crystal; space group; case; theory; remark; result; expt.
tetragonal PtFeCo3Ni3; #99; -; PET-OMat-S (machine-learned potential); -; "C44 114.8 GPa; ν_VRH 0.303; polycrystalline longitudinal sound velocity 5.263 km/s; isotropic aggregate VS 2.797 km/s; Debye temperature derived from elastic moduli 411.1 K"; -
wurtzite mercury telluride; -; -; PBEsol; -; "C44 11.48 GPa; ν_VRH 0.351; polycrystalline longitudinal sound velocity 2.762 km/s; isotropic aggregate VS 1.322 km/s; Debye temperature derived from elastic moduli 135.9 K"; "HgTe (F-43m): Poisson's ratio 0.35 (290 K, Hill average from single-crystal stiffnesses), longitudinal speed of sound 2.76 km/s (298 K); HgTe (zincblende, F-43m): Debye temperature 143 K (T → 0 limit, from elastic constants, ultrasonic pulse superposition)"
rhombohedral V2WTi2C5; #166; -; MACE-MPA-0 (machine-learned potential); -; "C44 225.9 GPa; ν_VRH 0.259; polycrystalline longitudinal sound velocity 8.678 km/s; isotropic aggregate VS 4.951 km/s; Debye temperature derived from elastic moduli 769.0 K"; -
rhombohedral In2GaAl2N5; #160; -; PET-MAD-S 1.6 (machine-learned potential); -; C44 68.32 GPa; -
cubic ScS (scandium monosulfide); #225; fixed LaS cell; LDA; -; "C44 22.36 GPa; ν_VRH 0.042"; -
rhombohedral Tl2Al2SO3; #166; -; SevenNet-0 (machine-learned potential); -; "C44 14.61 GPa; ν_VRH 0.349; polycrystalline longitudinal sound velocity 4.213 km/s; isotropic aggregate VS 2.030 km/s; Debye temperature derived from elastic moduli 250.3 K"; -
trigonal Ge3C; #156; -; PET-OMAD-S (machine-learned potential); -; C44 16.26 GPa; -
D03 Cu3Al; -; -; r²SCAN; -; "C44 118.3 GPa; ν_VRH 0.370"; -
Nb5C2N3; R-3m; -; PET-OMat-S (machine-learned potential); -; C44 162.8 GPa; -
tetragonal CSi3; #115; -; GFN1-xTB (tight binding); -; "C44 89.39 GPa; ν_VRH 0.278; theoretical Vickers hardness (Hv, empirical model) 10.13 GPa; polycrystalline longitudinal sound velocity 9.361 km/s; isotropic aggregate VS 5.190 km/s; Debye temperature derived from elastic moduli 682.5 K"; -
2H-indium arsenide; -; -; r²SCAN; -; "C44 23.02 GPa; ν_VRH 0.288; theoretical Vickers hardness (Hv, empirical model) 4.276 GPa; polycrystalline longitudinal sound velocity 4.146 km/s; isotropic aggregate VS 2.264 km/s; Debye temperature derived from elastic moduli 246.0 K"; "InAs (F-43m): Poisson's ratio 0.282 (isotropic average of measured elastic constants), longitudinal speed of sound 4.28 km/s, transverse speed of sound 2.35 km/s; InAs (sphalerite, F-43m): microindentation hardness 330 kgf/mm²; InAs (zincblende, F-43m): Debye temperature 251 K (0 K, from elastic constants)"
cubic ScBi (scandium bismuthide); #225; fixed ScSb cell; LDA; -; C44 20.75 GPa; -
Cd2AsBr; P3m1; on the lattice of Cd2AsI; PET-OMAD-S+D3(BJ) (machine-learned potential); -; "C44 3.77 GPa; ν_VRH 0.316; polycrystalline longitudinal sound velocity 2.434 km/s; isotropic aggregate VS 1.262 km/s; Debye temperature derived from elastic moduli 133.7 K"; -
In2GaSb2As; P3m1; -; PET-OMat-S (machine-learned potential); -; "C44 18.01 GPa; ν_VRH 0.286; theoretical Vickers hardness (Hv, empirical model) 3.009 GPa; polycrystalline longitudinal sound velocity 3.542 km/s; isotropic aggregate VS 1.938 km/s; Debye temperature derived from elastic moduli 202.2 K"; -
WMn; P4/mmm; -; PET-OMat-S (machine-learned potential); -; "C44 97.31 GPa; ν_VRH 0.412"; -
trigonal Ga5Al5C6As2; #156; -; MACE-MPA-0 (machine-learned potential); -; C44 34.15 GPa; -
rhombohedral Y3Ag4; #148; -; PET-OMat-S (machine-learned potential); -; "C44 19.33 GPa; ν_VRH 0.353; polycrystalline longitudinal sound velocity 3.643 km/s; isotropic aggregate VS 1.734 km/s; Debye temperature derived from elastic moduli 202.9 K"; -
tetragonal MoSiC2; #115; -; MACE-MPA-0 (machine-learned potential); -; C44 58.04 GPa; -
tetragonal CoNiCu2; #99; -; EAM (force field); -; "C44 92.93 GPa; ν_VRH 0.298; polycrystalline longitudinal sound velocity 5.005 km/s; isotropic aggregate VS 2.685 km/s; Debye temperature derived from elastic moduli 396.2 K"; -
trigonal ZrMo3N4; #164; -; SevenNet-0 (machine-learned potential); -; "C44 105.5 GPa; ν_VRH 0.347; polycrystalline longitudinal sound velocity 7.602 km/s; isotropic aggregate VS 3.683 km/s; Debye temperature derived from elastic moduli 560.1 K"; -
trigonal Ga6P2AsSb3; #156; -; PET-MAD-S 1.6 (machine-learned potential); -; "C44 33.48 GPa; ν_VRH 0.244; theoretical Vickers hardness (Hv, empirical model) 5.550 GPa; polycrystalline longitudinal sound velocity 4.604 km/s; isotropic aggregate VS 2.679 km/s; Debye temperature derived from elastic moduli 303.1 K"; -
tetragonal Cu2SiO4; #141; -; MACE-MPA-0 (machine-learned potential); doubtful: it relaxed to a cell whose proportions differ from the given one's by over 8%; "C44 29.21 GPa; ν_VRH 0.310; polycrystalline longitudinal sound velocity 5.605 km/s; isotropic aggregate VS 2.940 km/s; Debye temperature derived from elastic moduli 431.4 K"; -
tetragonal ZrO2 (zirconia); #87; -; PET-OMat-S (machine-learned potential); -; "C44 30.25 GPa; ν_VRH 0.257; polycrystalline longitudinal sound velocity 5.230 km/s; isotropic aggregate VS 2.992 km/s; Debye temperature derived from elastic moduli 402.4 K"; ZrO2 (phase not stated): Poisson's ratio 0.31 (298 K), longitudinal speed of sound 7020 m/s (ceramic, sample density 5.70 g/cm3), transverse speed of sound 3660 m/s (ceramic, sample density 5.70 g/cm3)
dhcp Al; P63/mmc; -; MACE-MPA-0 (machine-learned potential); -; "C44 20.58 GPa; ν_VRH 0.359; polycrystalline longitudinal sound velocity 6.456 km/s; isotropic aggregate VS 3.029 km/s; Debye temperature derived from elastic moduli 399.0 K"; "Al (Fm-3m): longitudinal speed of sound 6.4 km/s (plate (bulk) velocity), transverse speed of sound 3.08 km/s (293 K, isotropic solid), Debye temperature 398 K (representative value); Al (phase not stated): Poisson's ratio 0.337 (80 K)"